Calculated properties

| crystal | space group | functional | remark | result | measured |
|---|---|---|---|---|---|
| ottemannite Sn2S3 | Pnma | AM05 | - | calculated minimum vertical gap between the valence and conduction bands 0.75 eV | - |
| K2EuSiSe5 | P21/c | PBE0 | - | calculated band gap 2.95 eV | band gap 2.0 eV (monoclinic) |
| Na2MnGe2Se6 | I4/mcm, No. 140 | r2SCAN+D3 | D3 may have made this false | a-axis lattice constant 7.729 Å; c-axis lattice parameter 18.960 Å | a = 7.772, c = 19.077 Å (153 K, diffraction) |
| CoSb3 | Im-3, No. 204 | optB86b-vdW | - | shear modulus of a randomly oriented polycrystal 59.9 GPa; E (polycrystalline average) 147 GPa; isotropic Poisson ratio ν 0.225; elastic constant C11 191 GPa; elastic constant C12 38.0 GPa; elastic constant C13 38.0 GPa | shear modulus 57 GPa (skutterudite, 298 K, 95% dense), Young's modulus 148 GPa (skutterudite, 298 K, 99% dense), Poisson's ratio 0.22 |
| BaB6 | Pm-3m, No. 221 | r2SCANh | - | bulk modulus B_0 151 GPa | - |
| zircon-type YbPO4 | - | PBE+D3 | - | spin magnetic moment of Yb 0.82 Bohr magnetons | - |
| perovskite KMgF3 | Pm-3m, No. 221 | DFT (PBE) | without LO-TO splitting | top zone-centre optical mode 420 cm⁻¹ | highest zone-centre phonon 456.7 cm⁻¹ (single crystal, infrared reflectivity at room temperature) |
| Ti4Ni2O | Fd-3m, No. 227 | r2SCANh | - | total magnetic moment per atom 0.44 μB per atom | - |